Calculated properties

C6Cl2N2S4 [P21/c], 8 GPa | r2SCAN+D3(BJ)-ATM | atomic volume 13.1 Å3/atom; vs expt.: C6Cl2N2S4 (P21/c) at ambient pressure: volume 16.90 Å³/atom (293 K, diffraction)